Simulation summary

Compound, Space group, System, Method, Remark, Result, expt.
Pb₂Hg₂SSe₃, "R3m, rhombohedral", -, DFT (r2SCAN), -, hole effective mass (harmonic mean over directions) 0.584 m_e, -
LaTiO₃, "Imma, orthorhombic", -, hybrid DFT (HSE06), -, volume per atom 12.1 Å³/atom, LaTiO3 (Pm-3m): volume = 12.05 Å³/atom (diffraction)
tetragonal AgGaS₂, -, +3.6% (100) biaxial strain, DFT (r2SCAN), -, hole effective mass (harmonic mean over directions) 0.530 m_e; optical transition energy (median) 5.941 eV; E_strain 10.67 meV per atom; mean in-plane stress σ∥ (positive = tensile) 2.241 GPa, -
AlNi7, P2/m, -, BEEF-vdW, -, formation enthalpy -0.16 eV atom⁻¹, -
La₈AsP₃Sb₄, "I4/mmm, tetragonal", at the lattice parameters of Y₈AsP₃Sb₄, SCAN+rVV10, -, calculated Eg 0.00 eV, -
beta-TeO₃, -, -, DFT (PBEsol), -, Voigt–Reuss–Hill shear modulus 100.5 GPa; Hill-averaged Young's modulus 225.0 GPa; C11 200.4 GPa; C12 -17.47 GPa; C13 82.63 GPa; C33 259.4 GPa, -
Ag2TeCl6, R-3, -1% biaxial strain in the (11-20) plane, HSE06+D3(BJ), -, calculated smallest valence-to-conduction band gap at the same k-point 3.575 eV, -
Sr₃Sc₄O₉, "R3, rhombohedral", -, rigid-ion Morse (force field), doubtful, volume per atom 13.9 Å³/atom, -
NbW₃S₇Te, "P3m1, trigonal", -, GFN1-xTB (tight binding), -, frequency of the lowest Γ-point optical mode (negative values denote imaginary frequencies) 10.55 1/cm, -
In₃Ga₄SbAs₆, "Cm, monoclinic", -, hybrid DFT (HSE06), -, calculated Eg 0.31 eV, -
TaVW2, Fm-3m, -, vdW-DF2, -, calculated Eg 0.00 eV, -
CsK2AsO4, I-42m, +1% uniaxial strain along [110], DFT (PBEsol), -, volume per atom 20.0 Å³/atom, -
AuBiO2, P63/mmc, -, N12-SX, -, calculated Eg 1.57 eV, -
ScAgLiAl, F-43m, -, MACE-MPA-0 (machine-learned potential), -, isotropic aggregate VP 5.187 km/s; isotropic aggregate VS 2.920 km/s; θD from elastic constants 374.8 K, -
Mn₄GaAlN₂, "P-6m2, hexagonal", -, PET-OMat-S (machine-learned potential), -, C44 83.19 GPa; Poisson's ratio (Voigt–Reuss–Hill average) 0.274; isotropic aggregate VP 6.300 km/s; isotropic aggregate VS 3.514 km/s; θD from elastic constants 524.4 K, -
BaCrF₆, "Fm-3m, cubic", parallel spins, hybrid DFT (HSE06), -, net spin moment 0.25 Bohr magnetons per atom, -
SbBSe, "R-3m, rhombohedral", +3% (0001) biaxial strain, DFT (r2SCAN), -, DOS within ~0.2 eV of EF 0.137 states/eV per atom, -
BaCuAlF₆, "P312, trigonal", at a pressure of 1.5 GPa, evGW0@r²SCAN, -, calculated smallest valence-to-conduction band gap at the same k-point 5.102 eV, -
TaWCo₉Cu, "R3m, rhombohedral", -, PBEsol+DMFT, -, max. long-lived d moment (PM state) 0.707 μ_B; largest instantaneous d-shell magnetic moment 1.559 μ_B; m*/m_band 1.937, -
Ru₄CoAl₃, "P4/mmm, tetragonal", -, MACE-MPA-0 (machine-learned potential), not the ground state, formation enthalpy -0.43 eV atom⁻¹, -
C₈H₆Br₄, "P-1, triclinic", -, HSE06+D3(BJ), doubtful: it includes the strain energy of another functional's geometry, formation enthalpy -0.09 eV atom⁻¹, -
Ti₄IrCo, "P4/mmm, tetragonal", +2.4% shear deformation between [100] and [001], vdW-DF, -, DOS within ~0.2 eV of EF 0.609 states/eV per atom; spin polarization P close to the Fermi level 3.65 %, -
Rb₂SrCaAsP, "Pm, monoclinic", "uniaxially strained by +3% along [100], zero transverse strain", DFT (r2SCAN), -, CBM effective mass 0.26 m_e, -
BaPbF₆, "R-3, rhombohedral", -, DFT (PBEsol), -, formation enthalpy -2.72 eV atom⁻¹, -